First-principles data

According to DFT-PBEsol, Br substituting for Te in PtTe2 (P-3m1) (1 in 18) has a substitutional energy of 0.33 eV.
In experiments on undoped C (graphite, P63/mmc), the band gap is 0.0 eV (0 K). According to DFT (LDA), Ge(C) (site 1 of 2) in graphite (C) (P63/mmc) (1 in 36) (remark: doubtful: the k-points may have missed a band edge, or a crossing of bands) has a calculated width of the largest electronic gap close to EF of 0.301 eV and a calculated HOMO-LUMO energy gap ΔEHL of 0.301 eV.
According to DFT-PBEsol, SnSi2 (P-1) has a volume per atom of 24.2 Å³ per atom.
According to PET-MAD-S 1.6 (machine-learned potential), a (110)-oriented TiPtSi surface (F-43m) (4.2 Å film) has a surface energy σ of 2.17 J/m^2.
According to SevenNet-0 (machine-learned potential), a (10-10)-oriented TaN surface (P63/mmc) (10.0 Å film) has a surface energy σ of 1.45 J/m^2.
At the PET-OMat-S (machine-learned potential) level, H(i)^{0} in ordered Ga1.5Al0.5NP (Cm) (32-atom cell, from the pure elements) shows a defect formation energy of 0.08 eV.
According to DFT-PBEsol, a (111)-oriented CoCu2 surface (Fm-3m) (12.8 Å film) (remark: doubtful: the cells may differ in a second way, such as a distortion that only some of them made, so their differences needn't come from the stated change) has an electron work function of 3.82 eV.
At the HSE03 level, ordered MgCl1.5Br0.5 (P-6m2) shows a calculated direct band gap of 3.929 eV.
At the DFT-PBEsol level, rhombohedral Bi (remark: doubtful) shows an electronic density of states near the Fermi level (within about 0.2 eV) of 0.049 states/eV per atom.
At the DFT (LDA) level, Ba2LaRuO6 (R-3) (remark: doubtful: it includes the strain energy of another functional's geometry) shows a formation enthalpy of -2.71 eV/atom.
At the DFT (LDA) level, ordered Sc0.6In0.4N (Immm) shows an a-axis lattice constant of 3.195 Å, a unit-cell parameter b of 4.528 Å, a unit-cell parameter c of 15.88 Å, a crystallographic density Dx of 6.283 g/cc, a mean nearest-neighbour (NN) spacing of 2.223 Å and an average distance from In to its 6 nearest neighbors of 2.282 Å.
According to DFT-PBEsol, a (010)-oriented film of ordered ThSi0.5Ge0.5 (about 12 Å thick (on the ordered crystal's own axes), with Lu for the outermost Th) has an electronic density of states near the Fermi level (within about 0.2 eV) of 0.881 states/eV per atom.
At the PBE+D3 level, Li4SeSO8 (P-1) (remark: doubtful: it includes the strain energy of another functional's geometry) shows an energy relative to the composition-weighted average of Li2SO4 and Li2SeO4 in their P21/c forms of 3.075 meV atom⁻¹.
At the SevenNet-0 (machine-learned potential) level, Mg2MnB6 (C2/m) shows a formation enthalpy of -0.27 eV/atom.
At the DFT (LDA) level, ordered W0.6Mo0.4 (C2/m) shows an electronic density of states near the Fermi level (within about 0.2 eV) of 0.524 states/eV per atom.
According to DFT (LDA), O(N) (site 2 of 2) in β-Si3N4 (P63/m) (1 in 16) (remark: doubtful: it includes the strain energy of another functional's geometry) has a substitutional energy of 1.32 eV.
Measurements on GaSb (P63mc) find a band gap of 0.84 eV (nanostructure, monochromated valence EELS onset). At the revPBE level, a (10-10)-oriented wurtzite GaSb surface (11.4 Å film) shows a calculated direct band gap of 0.771 eV.
At the DFT (r2SCAN) level, Fe(Sn)^{0} in Fe3Sn (P63/mmc) (24-atom cell) shows an electronic density of states near the Fermi level (within about 0.4 eV) of 0.605 states/eV per atom, a near-EF spin polarization of -43.09 %, a total magnetization of the cell of 49.49 μB and a maximum local spin moment of 3.062 μB.
At the DFT (r2SCAN) level, Sn substituting for As in CaAs2O6 (P-31m) (1 in 6) shows an a-axis lattice constant of 4.948 Å, a unit-cell parameter c of 5.068 Å, an average nearest-neighbor distance at the 6-coordinate dopant site of 2.050 Å and a ΔV/V (per-atom volumes) of 3.374 %.
According to MS2, Ba2TiTaO6 (P4/mmm) has an electronic density of states near the Fermi level (within about 0.4 eV) of 0.228 states/eV per atom.
At the r2SCAN+rVV10 level, a nanosheet of ordered TiCl1.5Br1.5 (R3) (1 layer) (remark: doubtful) shows a VBM depth below vacuum of 5.65 eV.
At the DFT-PBEsol level, In(Sn) in SrSnO3 (R-3) (1 in 6) shows a total magnetization of the cell of 1 μB and a maximum local spin moment of 0.133 μB.
Experiment gives GaP0.5As0.5 (alloy, F-43m) a band gap of 2.0 eV (300 K). At the HSE06@PBE level, ordered GaP0.5As0.5 (Pm) shows a calculated band gap of 1.91 eV.
Experimentally, bulk HfSe2 (1T, P-3m1) has a smallest direct gap of 2.02 eV (reflectivity). According to HSE06@PBE, a nanosheet of 1T-HfSe2 (2 layers) has a calculated direct band gap of 2.409 eV.